Simulation summary

| Formula | Space group | Functional | Enthalpy of formation [eV/atom] | lab value |
|---|---|---|---|---|
| BaNb2WSe6 | #174 | r2SCAN+rVV10 | -1.2 | - |
| Y4SbTe3 | #221 | r2SCAN | -1.5 | - |
| K6ZrTi2O9 | Cm | r2SCAN | -2.7 | - |
| Ga7As5Se2I2 | #44 | r2SCAN+rVV10 | -0.5 | - |
| NbNi2Ir | #59 | r2SCAN | -0.4 | - |
| Mg9Se8I2 | #164 | r2SCAN+rVV10 | -1.4 | - |
| α-La3Al11 | - | r2SCAN+rVV10 | -0.4 | formation enthalpy = -574 kJ/mol (powder, direct calorimetry) |
| SrB2S4 | #9 | r2SCAN | -1.1 | - |
| TiGeTe | P4/nmm | r2SCAN+rVV10 | -0.6 | - |
| NaPb2SbTe4 | #65 | r2SCAN+rVV10 | -0.5 | - |
| Rb2PtH3Br3 | P31m | r2SCAN+rVV10 | -0.9 | - |
| KNa2BP2 | #58 | r2SCAN+rVV10 | -0.5 | - |
| BaHoNi2O6 | #123 | r2SCAN | -2.1 | - |
| Hf2Cl7 | #5 | r2SCAN+rVV10 | -2.1 | - |
| Ti2Ru3Sb2 | #160 | r2SCAN | -0.6 | - |
| Hf3W2ReGe3 | #38 | r2SCAN | -0.4 | - |
| NiCrI5 | Cm | r2SCAN+rVV10 | -0.4 | - |
| NaZnSiO3(OH) | P212121 | r2SCAN | -2.2 | - |
| alpha-YSF | P4/nmm | optB86b-vdW | -3.2 | - |
| Ra3Ga2N4 | #52 | r2SCAN | -0.6 | - |
| Mg3Hg2Cd | Pmma | r2SCAN | -0.2 | - |
| Ca8Si19O40F12 | P1 | r2SCAN | -3.3 | - |
| T′-samarium cuprate | #139 | r2SCAN | -2.9 | - |
| Ca3Ni4Ga4 | #217 | r2SCAN | -0.5 | - |
| Li11O4(PO4) | #111 | r2SCAN | -2.1 | - |
| HfNiGa | P-62m | r2SCAN | -0.7 | - |
| TiO(SO4) | Cc | r2SCAN+rVV10 | -2.2 | TiO(SO4) (phase not stated): formation enthalpy = -1637 kJ/mol, or -2.4238 eV/atom (298 K) |
| ReSi2O3(PO4)3 | #2 | r2SCAN+rVV10 | -2.4 | - |
| antimony phosphate (SbPO4) | #11 | HSE06 | -1.9 | - |
| LiPt2Cu | #187 | r2SCAN | -0.4 | - |
| molybdenum trifluoride (MoF3) | #167 | HSE06 | -2.6 | - |
| PdPtSe2 | #47 | r2SCAN | -0.4 | - |